HSE06+BSE gives Rb$_{2}$ScCl$_{5}$ [P4/mmm] (on the lattice of Cs2ScCl5) a binding energy of the lowest direct exciton of 1.971 eV, an energy of the lowest bright exciton of 3.400 eV and a refractive index at 589 nm with excitons of 1.754.
PBEsol predicts that PdNi$_{2}$Ge$_{4}$ [R-3m] (+1.5% biaxial strain in the (0001) plane) has a volume of 15.3 Å³/atom.
HISS gives rock-salt InAs [Fm-3m] (-1% biaxial strain in the (001) plane) (remark: without LO-TO splitting) a top optical phonon of 125 cm-1. Measurements on unstrained InAs (zinc blende, F-43m) find a highest zone-centre phonon of 217.3 cm⁻¹ (300 K, Raman).
MACE-MPA-0 (machine-learned potential) predicts that NbVRe$_{2}$ [Fm-3m] (remark: without LO-TO splitting) has a top optical phonon of 247 cm-1.
r²SCAN+rVV10 predicts that TiCrN$_{2}$ [C2/m] has a density of states within about 0.4 eV of the Fermi level of 0.251 states/eV per atom, a spin polarisation near the Fermi level of -65.09 % and a largest spin moment on one atom of 2.338 μB.
GFN1-xTB (tight binding) predicts that InAl$_{4}$BP$_{6}$ [P3m1] has a shear modulus (Hill average) of 31.24 GPa, a Young's modulus (Hill average) of 82.57 GPa, an elastic constant C11 of 114.2 GPa, an elastic constant C12 of 61.65 GPa, an elastic constant C13 of 47.19 GPa and an elastic constant C33 of 156.1 GPa.
PBEsol gives W3RhAl4 [Cmmm] a density of states within about 0.2 eV of the Fermi level of 0.482 states/eV per atom, a shear modulus (Hill average) of 89.18 GPa, a Young's modulus (Hill average) of 232.7 GPa, a Poisson's ratio (Hill average) of 0.304, a longitudinal speed of sound in a polycrystal of 5.419 km/s and a transverse speed of sound in a polycrystal of 2.874 km/s.
vdW-DF-cx gives Mg$_{3}$IrAu$_{2}$ [P4/mmm] an elastic constant C33 of 124.0 GPa, an elastic constant C44 of 77.20 GPa, a Poisson's ratio (Hill average) of 0.312, a longitudinal speed of sound in a polycrystal of 4.005 km/s, a transverse speed of sound in a polycrystal of 2.093 km/s and an elastic Debye temperature of 273.8 K.
rMS-RPBEl gives YHfP$_{2}$ [R-3m] a density of states within about 0.2 eV of the Fermi level of 0.342 states/eV per atom and a mean Fermi velocity of 7.011 10⁵ m/s.
PBEsol+D3(BJ) predicts that AlGa$_{3}$P$_{4}$ [Amm2] has a theoretical band gap of 0.97 eV.
LDA predicts that HfPd$_{2}$Te$_{6}$ [R-3] has a theoretical band gap of 0.00 eV.
PBEsol gives Ca$_{4}$SeTe$_{3}$ [Cmmm] (-1.5% uniaxial strain along [010]) a lowest optical phonon at the zone centre (negative if imaginary) of 57.92 cm⁻¹, a mean electronic relative permittivity of 6.715 and a long-wavelength refractive index (mean over directions) of 2.591.
HSE06 gives Hf5Hg [P4/mmm] a density of states within about 0.2 eV of the Fermi level of 0.853 states/eV per atom.
r²SCAN+SOC gives RhAg$_{5}$ [P4/mmm] a net moment of 0.13 μB/atom.
r2SCAN predicts that Rb$_{2}$LuScS$_{4}$ [P2/m] has a static permittivity of 12.4.
r2SCAN predicts that beta-cristobalite SiO$_{2}$ [I-42d] (+2% uniaxial strain along [100]) (remark: without LO-TO splitting) has a top optical phonon of 1149 cm-1. As measured, unstrained SiO2 (rutile (stishovite), P42/mnm) has a highest zone-centre phonon of 967 cm⁻¹ (Raman scattering).
HSE06 gives Sr$_{4}$SnGeO$_{8}$ [C2/m] (remark: doubtful) a hole mass (harmonic mean over directions) of 1.448 m_e.
r²SCAN-L gives Sn$_{2}$HfSiO$_{8}$ [Cmm2] a hole mass (harmonic mean over directions) of 1.764 m_e.
r2SCAN predicts that Y$_{3}$Ni$_{2}$Ag [P4/mmm] has a volume of 20.7 Å³/atom.
BEEF-vdW predicts that HfZr$_{3}$N [Pm-3m] has a density of states within about 0.2 eV of the Fermi level of 0.878 states/eV per atom.
r2SCAN gives Ni$_{2}$AuZn$_{3}$ [P4/mmm] (on the lattice of Ni2AuCu3) a lowest optical phonon at the zone centre (negative if imaginary) of 91.99 cm⁻¹.
r2SCAN gives Ba2LaRuO6 [R-3] (remark: not the ground state) a lowest optical phonon at the zone centre (negative if imaginary) of 37.45 cm⁻¹.
HSE06+D3 gives IBrCl$_{2}$ [P-1] (at 2 GPa) a lowest optical phonon at the zone centre (negative if imaginary) of 51.81 cm⁻¹.
SevenNet-0+D3(BJ) (machine-learned potential) gives Al$_{2}$SnI$_{6}$ [R3] a volume of 40.3 Å³/atom.
MACE-MPA-0 (machine-learned potential) gives Cs$_{2}$TlIrCl$_{6}$ [Fm-3m] a bulk modulus of 21 GPa.
HSE06 predicts that Ta$_{2}$O$_{5}$ [Pmmn] (+4.5% biaxial strain in the (001) plane, other dimensions held) has a theoretical band gap of 3.43 eV. In the lab, unstrained Ta2O5 (phase not stated) shows a band gap of 4.2 eV (300 K).
r2SCAN gives Mg$_{3}$SnSe$_{4}$ [P4/mmm] (remark: without LO-TO splitting) a top optical phonon of 260 cm-1.
HSE06 gives Sr$_{2}$SnO$_{4}$ [Cmce] (at 5 GPa) a theoretical band gap of 5.03 eV. In experiments on Sr2SnO4 (Cmce) at ambient pressure, the optical gap is 4.6 eV (roughly, at an unstated temperature, by optical absorption).
r2SCAN gives AuPd$_{3}$ [I4/mmm] a resistivity from phonons at 300 K (in the basal plane) of 10.83 μΩ cm, a resistivity from phonons at 300 K (along c) of 15.91 μΩ cm, an electron-phonon coupling constant λ of 0.298 and an electrons' mean free path at 300 K of 11.93 nm.
r2SCAN gives Ru$_{2}$O$_{2}$IBr$_{3}$ [P1] (on the lattice of Nb2O2IBr3) a density of states within about 0.2 eV of the Fermi level of 0.495 states/eV per atom.
mBJ gives B4P2AsSb [Amm2] (remark: doubtful) a mean electron mass of 0.33 m_e.
PBEsol predicts that MgCd$_{3}$ [I4/mmm] has a resistivity times mean free path, ρλ (along c) of 7.927 10⁻¹⁶ Ω m².